Computed values

rock-salt titanium(IV) carbide in Fm-3m; revPBE; volume 10 Å³/atom [experiment: volume = 10.13 Å³/atom (diffraction)]
GaAlN$_2$ in Cm; DFT-PBEsol; volume 11 Å³/atom
CoNi$_3$Si$_4$ in R3; DFT-PBEsol; volume 11 Å³/atom
NbZr2GeO8 in P-4m2; MACE-MPA-0 (machine-learned potential); volume 11 Å³/atom
sodium chromium oxide in C2/m, biaxial ε$_∥$ = -1.5%, (001) plane; DFT-PBEsol; volume 10 Å³/atom
rhombohedral nickel subselenide; DFT (LDA); volume 14 Å³/atom [experiment: volume = 15.22 Å³/atom (diffraction)]
TiGe in P63/mmc; DFT-PBEsol; volume 21 Å³/atom
CdHgTe$_2$ in P-6m2, P = 1 GPa; DFT (LDA); volume 32 Å³/atom